First-principles data

| Compound | Symmetry | System | Functional | Average volume per atom [Å3/atom] | measured |
|---|---|---|---|---|---|
| monoclinic Al4N3F3 | C2, No. 5 | biaxial ε_∥ = +1%, (001) plane | r²SCAN | 10 | - |
| tetragonal K3Ca2Cl7 | I4/mmm, No. 139 | - | MACE-MPA-0 (machine-learned potential) | 32 | - |
| CdZnTe2 | P3m1 | at 6 GPa | r2SCAN+SOC | 29 | - |
| orthorhombic Co4Pd8PbSb3 | Pmm2, No. 25 | - | PBE | 16 | - |
| monoclinic Hf2TiCrN4 | P2/m, No. 10 | - | r²SCAN | 10 | - |
| cubic Li8S3O | Pm-3m, No. 221 | biaxial ε_∥ = +2.25%, (001) plane | PET-OMAD-S (machine-learned potential) | 14 | - |
| cubic TaGe | F-43m, No. 216 | - | r²SCAN | 25 | - |
| orthorhombic Ba2SrSn3O9 | Cmmm, No. 65 | - | rigid-ion Morse (force field) | 14 | - |
| tetragonal TiWRu2 | P4/mmm, No. 123 | biaxial ε_∥ = -1.5%, (001) plane | PBEsol | 14 | - |
| tetragonal ordered In0.6Ga0.4As | I-4m2, No. 119 | - | PBE | 27 | - |
| In4NPSb2 | R3m | - | PBEsol | 27 | - |
| famatinite Cu3SbS4 | I-42m, No. 121 | biaxial ε_∥ = -1.5%, (100) plane | r²SCAN | 19 | unstrained Cu3SbS4 (I-42m): volume = 19.49 Å³/atom (diffraction) |